We ran DFT-PBE on LiNCO [R3m] and found that its cell volume per atom is 11.3 Å³ per atom. We ran DFT-PBE on AlB2-type ScB2 [P6/mmm] (+1.6% biaxial strain in the (10-10) plane) and found that its cell volume per atom is 10.3 Å³ per atom. Experiment gives unstrained ScB2 (P6/mmm) a volume of 10.08 Å³/atom (diffraction). We ran DFT-PBEsol on W3Nb2 [R-3m, no. 166] and found that its cell volume per atom is 16.3 Å³ per atom. When CSi7 [R3m, no. 160] is calculated with PET-OMAD-S (machine-learned potential), the cell volume per atom is 17.4 Å³ per atom. We ran DFT-PBEsol on Ta2WN3 [P-6, no. 174] and found that its cell volume per atom is 11.0 Å³ per atom. We ran DFT-PBEsol on antifluorite Na2S [Fm-3m] (+2% biaxial strain in the (001) plane) and found that its cell volume per atom is 23.5 Å³ per atom. In the lab, unstrained Na2S (Fm-3m) shows a volume of 23.39 Å³/atom (diffraction). When GaAl2BN4 [I-42m] (+1.6% biaxial strain in the (100) plane) is calculated with revTPSS, the cell volume per atom is 9.6 Å³ per atom. When TiNb2CN2 [P-6m2, no. 187] is calculated with DFT-PBE, the cell volume per atom is 10.8 Å³ per atom. When K3AuO [Pm-3m] (-0.5% biaxial strain in the (001) plane) is calculated with PBEsol+D3, the cell volume per atom is 26.9 Å³ per atom. As measured, unstrained K3AuO (Pm-3m) has a volume of 28.78 Å³/atom (diffraction). We ran DFT (LDA) on rutile RuO2 and found that its cell volume per atom is 10.1 Å³ per atom. Experimentally, it has a volume of 10.46 Å³/atom (diffraction). We ran spline MEAM (force field) on hexagonal diamond Si [P63/mmc, no. 194] (biaxial ε_∥ = +2%, (0001) plane) and found that its cell volume per atom is 20.7 Å³ per atom. As measured, unstrained Si (Fd-3m) has a volume of 20.02 Å³/atom (diffraction). When AuGa2 [Fm-3m] (at 10 GPa) is calculated with DFT-PBEsol, the cell volume per atom is 17.2 Å³ per atom. When AuGa2 (Fm-3m) at ambient pressure is measured, the volume is 18.57 Å³/atom (diffraction). When ordered In0.5Ga0.5N [P-4m2, no. 115] is calculated with DFT-PBE, the cell volume per atom is 14.0 Å³ per atom. We ran DFT (LDA) on CrB-type ScSi [Cmcm] and found that its cell volume per atom is 17.1 Å³ per atom. We ran DFT-r2SCAN on AlAs (P = 2 GPa) and found that its cell volume per atom is 22.3 Å³ per atom. Measurements on AlAs (F-43m) at ambient pressure find a volume of 22.67 Å³/atom (diffraction). We ran DFT-PBE on YPd2Si2 [I4/mmm, no. 139] and found that its cell volume per atom is 17.2 Å³ per atom. We ran DFT (LDA) on GaP and found that its cell volume per atom is 20.1 Å³ per atom. As measured, it has a volume of 20.24 Å³/atom (diffraction). We ran DFT (LDA) on C [R-3m] (-1.2% biaxial strain in the (0001) plane) and found that its cell volume per atom is 8.6 Å³ per atom. In the lab, unstrained C (Fd-3m) shows a volume of 5.67 Å³/atom (293 K, diffraction). We ran DFT-r2SCAN on K3OI [Pm-3m] (at 6 GPa) and found that its cell volume per atom is 24.8 Å³ per atom. Experimentally, K3OI (Pm-3m) at ambient pressure has a volume of 29.49 Å³/atom (diffraction). When CaTiO3 [R-3, no. 148] is calculated with PET-OMAD-S (machine-learned potential), the cell volume per atom is 11.9 Å³ per atom. In experiments on CaTiO3 (Pnma), the volume is 11.17 Å³/atom (298 K, diffraction). We ran PET-OMAD-S (machine-learned potential) on CsCl [P63/mmc] and found that its cell volume per atom is 50.4 Å³ per atom. Experimentally, CsCl (Pm-3m) has a volume of 34.84 Å³/atom (diffraction). When YPtSb [F-43m] is calculated with PET-OMAD-S (machine-learned potential), the cell volume per atom is 23.2 Å³ per atom. Experiment gives it a volume of 23.05 Å³/atom (diffraction). When VZrTiN3 [I4mm, no. 107] is calculated with DFT-PBEsol, the cell volume per atom is 10.1 Å³ per atom. We ran DFT-PBEsol on SrLa3 [Pm-3m, no. 221] and found that its cell volume per atom is 37.2 Å³ per atom. We ran PET-MAD-S 1.6 (machine-learned potential) on MgGeN2 [P3m1, no. 156] (biaxial ε_∥ = +1.6%, (0001) plane) and found that its cell volume per atom is 12.3 Å³ per atom. We ran PET-OMat-S (machine-learned potential) on B2 CoAl and found that its cell volume per atom is 11.6 Å³ per atom. We ran DFT-r2SCAN on Ti2NbCN2 [I4mm] and found that its cell volume per atom is 10.2 Å³ per atom. We ran MS2 on β-Li3Sb and found that its cell volume per atom is 17.2 Å³ per atom. As measured, it has a volume of 17.75 Å³/atom (diffraction). We ran DFT-r2SCAN on cubic CsCaBr3 and found that its cell volume per atom is 37.3 Å³ per atom. When ZnO (P = 6 GPa) is calculated with Tersoff (force field), the cell volume per atom is 11.4 Å³ per atom. Measurements on ZnO (P63mc) at ambient pressure find a volume of 11.90 Å³/atom (293 K, diffraction). When BN [F-43m, no. 216] (biaxial ε_∥ = +2%, (001) plane) is calculated with RPBE, the cell volume per atom is 6.2 Å³ per atom. Experimentally, unstrained BN (F-43m) has a volume of 5.91 Å³/atom (diffraction). We ran DFT-r2SCAN on ordered Hf0.25Zr0.75N [P4/mmm, no. 123] and found that its cell volume per atom is 11.9 Å³ per atom.